First-principles data

According to HSE06+D3(BJ), Br incorporated on the S sublattice (site 2 of 2) in TaS2 (R-3m, rhombohedral) (1/16 substitution) has an electronic density of states near the Fermi level (within about 0.4 eV) of 0.357 states/eV per atom.

According to PBEsol, Ca incorporated on the Cu sublattice in Cu2ZnI4 (I-42m, tetragonal) (1/10 substitution) has a calculated largest gap near EF of 1.517 eV and a calculated gap between the highest occupied and lowest unoccupied levels of 0.000 eV. Experiment gives Cu2ZnI4 (I-42m) a band gap of 3.1 eV (film, optical absorption).

According to SCAN+rVV10, the (100) surface of Pt8Ge (I4/mmm, tetragonal) (8.3-Å-thick slab) has an electronic density of states near the Fermi level (within about 0.2 eV) of 1.177 states/eV per atom.

At the HLE17 level, a neutral Sc-site vacancy in ordered Sc0.25Ga0.5Al0.25N (P-4m2, tetragonal) (periodic cell with 32 atoms) shows a total spin moment per cell of 1.007 μB and a largest on-site spin moment of 0.221 μB.

According to HSE03, the (11-20) surface of Y2ScAlO6 (R-3, rhombohedral) (10.9-Å-thick slab) has a calculated electronic band gap of 4.90 eV.

At the optB88-vdW level, Zn incorporated on the Al sublattice (next to 12 Al) in AuAl7 (Fm-3m, cubic) (1/56 substitution) (remark: doubtful) shows an electronic density of states near the Fermi level (within about 0.4 eV) of 0.379 states/eV per atom.

According to r2SCAN, Pd incorporated on the Ag sublattice in MnAu2Ag (I-4m2, tetragonal) (1/9 substitution) has a lattice parameter a of 4.014 angstrom, a unit-cell edge length c of 8.346 angstrom, an average distance from the dopant site to its 12 nearest neighbors of 2.851 angstrom and an atomic volume change ΔΩ/Ω0 of -0.524 %.

According to r2SCAN, the (100) surface of LiBaGaP2 (C2/m, monoclinic) (5.4-Å-thick slab) has a calculated electronic band gap of 1.20 eV.

At the r2SCAN level, Ir incorporated on the Pt sublattice in Cr3Si-type Mo3Pt (Ir doping level: 12.5%) (remark: doubtful) shows an electronic density of states near the Fermi level (within about 0.4 eV) of 0.999 states/eV per atom.

At the r2SCAN+rVV10 level, SiSe (C2/m, monoclinic) shows a cell volume per atom of 26.3 Å^3/atom.

According to r2SCAN+D3(BJ), a sheet of Hf2ZrSe6 (C2/m) (1 layer) has a calculated min. direct gap of 0.989 eV.

At the rMGGAC level, the (10-11) surface of Ba2Au3 (R-3m, rhombohedral) (12.2-Å-thick slab) shows an electronic density of states near the Fermi level (within about 0.2 eV) of 0.614 states/eV per atom.

According to r2SCAN, a neutral Al-site vacancy in Sr2FeAlO6 (P4/mmm, tetragonal) (periodic cell with 40 atoms) (remark: doubtful) has a total spin moment per cell of 15.08 μB.

According to r2SCAN, KTcO3 (P21/m) has a CBM effective mass of 2.03 m₀.

According to r2SCAN+D3(BJ)-ATM, a neutral Ag-on-La antisite defect in CaLaAgSe3 (Cmcm, orthorhombic) (36-atom supercell, referenced to the pure elements) (remark: doubtful: it includes the strain energy of another functional's geometry) has a formation enthalpy of 7.10 eV.

According to r2SCAN, a neutral Au-on-In antisite defect in ordered AuIn0.5Al1.5 (P-4m2, tetragonal) (periodic cell with 24 atoms) has a mean outward NN displacement Δr around the defect of -0.041 angstrom and a maximum host-atom displacement of 0.112 angstrom.

According to PBEsol, the (001) surface of V2MoGe6 (C222) (13.2 Å film) has a net spin moment of 0.16 μ_B/atom.

At the MACE-MPA-0 (machine-learned potential) level, ordered PdSe1.25S0.75 (R3, rhombohedral) (remark: doubtful: the cell and its end members may not have kept one structure) shows a mixing energy relative to PdSe2 and PdS2 in the Pa-3 structure of 19.75 meV/atom.

At the PBEsol level, the (010) surface of RuCo5Al6 (Cmmm, orthorhombic) (12.1-Å-thick slab) shows a γ_surf of 2.59 J/m².

At the SOGGA11 level, a neutral Pt-on-Sn antisite defect in LuPtSn (P31m, trigonal) (periodic cell with 27 atoms) shows an electronic density of states near the Fermi level (within about 0.4 eV) of 0.455 states/eV per atom.

According to r2SCAN, ordered ZrSn0.125Si0.375Ge0.5 (Cm, monoclinic) has a calculated electronic band gap of 0.00 eV.

At the WC level, the (100) surface of TaPd (P4/nmm, tetragonal) (9.8-Å-thick slab) shows an electronic density of states near the Fermi level (within about 0.2 eV) of 0.969 states/eV per atom.

According to HSE06, the (10-10) surface of La3AuAl3Si2 (P-62m, hexagonal) (18.7-Å-thick slab) has a calculated electronic band gap of 0.00 eV.

According to PBEsol, In incorporated on the Al sublattice in YGaAl2 (P4/mmm, tetragonal) (1/16 substitution) has an electronic density of states near the Fermi level (within about 0.4 eV) of 0.340 states/eV per atom.

At the PBEsol level, a neutral Pt-on-Rh antisite defect in Rh2Pt (I4/mmm, tetragonal) (periodic cell with 27 atoms) shows an electronic density of states near the Fermi level (within about 0.4 eV) of 1.511 states/eV per atom.

At the LDA level, a neutral Ni vacancy in NiAl12 (Im-3) (52-atom cell, Ni-rich) (remark: doubtful: it includes the strain energy of another functional's geometry) shows a formation enthalpy of 1.78 eV.

At the r2SCAN level, MgZr2Pt (P4mm, tetragonal) shows a lattice parameter a of 3.335 angstrom and a unit-cell edge length c of 7.249 angstrom.

According to PBEsol, P incorporated on the Se sublattice (site 3 of 3) in Ba2UCu2Se5 (C2/m, monoclinic) (1/15 substitution) (remark: doubtful: the moment doesn't fit the electron count, so bands are partly filled on this k-mesh) has a total spin moment per cell of 5.128 μB and a largest on-site spin moment of 1.731 μB.

At the HISS level, Ga substituting for B in a sheet of AgBSe2 (1 in 8) shows a calculated largest gap near EF of 2.915 eV and a calculated gap between the highest occupied and lowest unoccupied levels of 2.915 eV.

According to r2SCAN+D3(BJ), I incorporated on the Te sublattice in Ag2CdGeSe2Te2 (Fmm2, orthorhombic) (1/8 substitution) has a calculated gap between the highest occupied and lowest unoccupied levels of 0.000 eV.

At the HSE06 level, Na10AsPO8Te2 (P-4m2, tetragonal) (remark: doubtful) shows a hole effective mass mh* harmonically averaged over directions of 1.711 m₀.

According to BEEF-vdW, Hf incorporated on the Nb sublattice in Ta5NbC6 (P-3m1, trigonal) (1/4 substitution) (remark: doubtful: it includes the strain energy of another functional's geometry) has an energy of substitution of -0.95 eV.